r2SCAN run on ordered Zr0.4Ti0.6N [#12], +3% uniaxial strain along [001] finished: longest center-to-vertex distance in the Ti coordination polyhedron = 2.253 angstrom, mean strain normal to the load axis = -0.754 %
PBEsol run on Ba [I4/mmm] finished: atomic volume = 58.6 Å^3/atom [measured: Ba (Im-3m): volume = 62.50 Å³/atom (5 K, diffraction)]